DFT results

rutile VO2(100) surface in No. 136 (thickness t = 9.2 Å) was studied in PBE, where its mean nearest-neighbour (NN) spacing equals 1.843 Å, its extent of the slab's atomic coordinates along the surface normal equals 8.848 Å and its minimum interatomic distance equals 1.756 Å.
The neutral Al vacancy (next to 1 As and 3 P) in ordered AlAs0.5P0.5 in No. 156 (32 atoms/cell) was studied in PBE (remark: doubtful: the moment doesn't fit the electron count, so bands are partly filled on this k-mesh), where its net spin magnetic moment per cell equals 1.417 μ_B and its highest spin moment of any atom equals 0.141 μ_B.
lonsdaleite Ge(10-11) surface (7.7 Å layer with hydrogen surface passivation) was studied in HSE06, where its calculated lowest direct bandgap equals 1.685 eV.
In experiments on MnTe (P63/mmc), the ordered moment is 4.62 μB (for Mn, at 2 K, by neutron diffraction, on a single crystal). MnTe in P63/mmc was studied in LDA (remark: not the ground state), where its density of electronic states g(E) within roughly 0.4 eV on either side of the Fermi level equals 1.230 states/eV per atom, its spin polarization around the Fermi energy equals -46.25 % and its highest spin moment of any atom equals 3.204 μ_B.
The (010) surface of WMo in Cmmm (9.0 Å film) was studied in PBE, where its mean nearest-neighbour (NN) spacing equals 2.678 Å, its extent of the slab's atomic coordinates along the surface normal equals 6.614 Å and its minimum interatomic distance equals 2.657 Å.
The neutral Ga vacancy in GaAl2NAs2 in No. 44 (30-atom simulation cell, with respect to the elemental phases) was studied in SCAN (remark: doubtful: it includes the strain energy of another functional's geometry), where its formation energy E_f equals 2.82 eV.
NbGeSb in No. 129 was studied in PBE, where its density of electronic states g(E) within roughly 0.2 eV on either side of the Fermi level equals 0.244 states/eV per atom.
Within LDA, an Ag substitutional on Cu in BaCu2As2 in No. 139 (sublattice concentration 1/10) is found to have a density of electronic states g(E) within roughly 0.4 eV on either side of the Fermi level of 0.417 states/eV per atom.
As measured, MgZnO2 (alloy, P63mc) has a band gap of 4.5 eV (film). The (11-20) surface of MgZnO2 in R3m (8.1 Å film) was studied in r2SCAN, where its calculated lowest direct bandgap equals 2.518 eV.
As measured, bulk HfS2 (1T octahedral layered, P-3m1) has a band gap of 1.96 eV. A sheet of 1T-HfS2 in P-3m1 (3 layers) was studied in HSE06@PBE, where its calculated Eg equals 2.01 eV.
Within PBEsol, a neutral Pb-on-Se antisite in ordered PbS0.5Se0.5 in No. 166 (52 atoms/cell) (remark: doubtful) is found to have a net spin magnetic moment per cell of 0.163 μ_B and a highest spin moment of any atom of 0.029 μ_B.
Within PBE, a S substitutional on As in In2NAs in No. 31 (doped with 25% sulfur, biaxially strained by +2.4% in the ordered crystal's own (001) plane) is found to have a unit-cell parameter a of 3.961 Å, a b of 7.225 Å, a c of 6.226 Å, an average distance from the impurity site to the 4 nearest atoms of 2.683 Å and a relative variation of the volume per atom of -0.263 %.
In the lab, PtFe (P4/mmm) shows a = 2.722, c = 3.7 Å. In the lab, PtFe (tetraferroplatinum, tetragonal, P4/mmm) shows a density of 15.16 g/cm³. Within PBEsol, L10 PtFe in P4/mmm is found to have a unit-cell parameter a of 2.687 Å, a c of 3.712 Å, a mass density of 15.54 g/cc, a mean nearest-neighbour (NN) spacing of 2.656 Å and a minimum interatomic distance of 2.656 Å.
Within TPSS, WIrO4 in No. 14 (remark: doubtful: it includes the strain energy of another functional's geometry) is found to have a ΔEf of -1.27 eV per atom.
Within SCAN, a (001) film of SiO2 (about 9 Å thick) is found to have an electron affinity (EA) of 4.49 eV.
Within HSE06@PBE, a nanosheet of ordered GaTe0.5Se0.5 in No. 160 (2 ML) (remark: doubtful) is found to have an ionization energy of 5.82 eV.
Within PBEsol, TiSe2O6 in P21/c is found to have a calculated largest energy gap near the Fermi level of 2.388 eV and a calculated HOMO-LUMO energy gap ΔEHL of 2.388 eV.
ordered Si0.25Ge0.75SSe in No. 1 was studied in r²SCAN0, where its calculated largest energy gap near the Fermi level equals 3.208 eV and its calculated HOMO-LUMO energy gap ΔEHL equals 3.208 eV.
rock-salt MnO(001) surface in No. 225 (thickness t = 8.9 Å) was studied in MACE-MPA-0 (machine-learned potential) (remark: not the ground state), where its surface energy per unit area equals 0.62 J m⁻².
The neutral Ge vacancy in a sheet of GeBi2Te4 (28 atoms/cell) was studied in PBEsol (remark: doubtful), where its net spin magnetic moment per cell equals 0.212 μ_B and its highest spin moment of any atom equals 0.024 μ_B.
A nanosheet of r-BN in No. 160 (3 ML) was studied in TPSS, where its reciprocal of the direction-averaged inverse hole effective mass equals 1.124 m0.
Within LDA, MoRu3(0001) surface in No. 194 (thickness t = 6.4 Å) is found to have a calculated Eg of 0.00 eV.
A neutral Sb-on-Se antisite in Sb3AsSe3 in R3m (28-atom cell) was studied in LDA, where its calculated largest energy gap near the Fermi level equals 0.250 eV and its calculated HOMO-LUMO energy gap ΔEHL equals 0.000 eV.
Within PET-OMat-S (machine-learned potential), CoFe(010) surface in No. 65 (thickness t = 8.0 Å) is found to have a surface energy per unit area of 2.30 J m⁻².